## SiSe2 in I-42d, no. 122
LDA results
formation energy: -0.39 eV/atom
experiment: SiSe2 (Ibam): formation enthalpy = -180 kJ/mol (298 K, thermochemical tables)

## Ca2NiIn2O6 in I4/mmm, no. 139
PBE+U results
formation energy: -2.10 eV/atom

## SnWS2Se2 in Cm, no. 8
LDA results
remark: doubtful: it includes the strain energy of another functional's geometry
formation energy: -0.37 eV/atom

## Na3NbO8 in I-42m, no. 121
SevenNet-0 (machine-learned potential) results
formation energy: -1.31 eV/atom

## TaFe2 in P63/mmc, no. 194
GGA-PBE results
formation energy: -0.21 eV/atom
experiment: formation enthalpy = -57.8 kJ/mol

## Mg2GeSiO6 in R3, no. 146
PBE+D3(BJ) results
remark: doubtful: it includes the strain energy of another functional's geometry
formation energy: -2.50 eV/atom

## Ca2SrZr3O9 in P4/mmm, no. 123
SevenNet-l3i5 (machine-learned potential) results
formation energy: -3.10 eV/atom

## BaCaSn2O6 in P4/mmm
SevenNet-0 (machine-learned potential) results
formation energy: -2.17 eV/atom

## BaTlSiH in P3m1, no. 156
GGA-PBE results
formation energy: -0.20 eV/atom

## InBN2 in Pmm2, no. 25
r²SCAN results
remark: doubtful: it includes the strain energy of another functional's geometry
formation energy: 0.00 eV/atom

## TiSiO4 in F-43m, no. 216
PBE+rVV10L results
formation energy: -2.92 eV/atom

## HfMo2N3 in C2/m, no. 12, ordered C2/m structure with 50% unlike-atom pairs
GGA-PBEsol results
formation energy: -0.92 eV/atom

## Bi2TiAlO6 in Fm-3m
r²SCAN results
remark: doubtful: it includes the strain energy of another functional's geometry
formation energy: -2.20 eV/atom

## SnGe3Se4 in Pm, no. 6
optB88-vdW results
remark: doubtful: it includes the strain energy of another functional's geometry
formation energy: -0.34 eV/atom

## K2PdO2 in Immm, no. 71
GGA-PBEsol results
formation energy: -1.09 eV/atom

## Al5P4As in Cm, no. 8
GGA-PBEsol results
formation energy: -0.54 eV/atom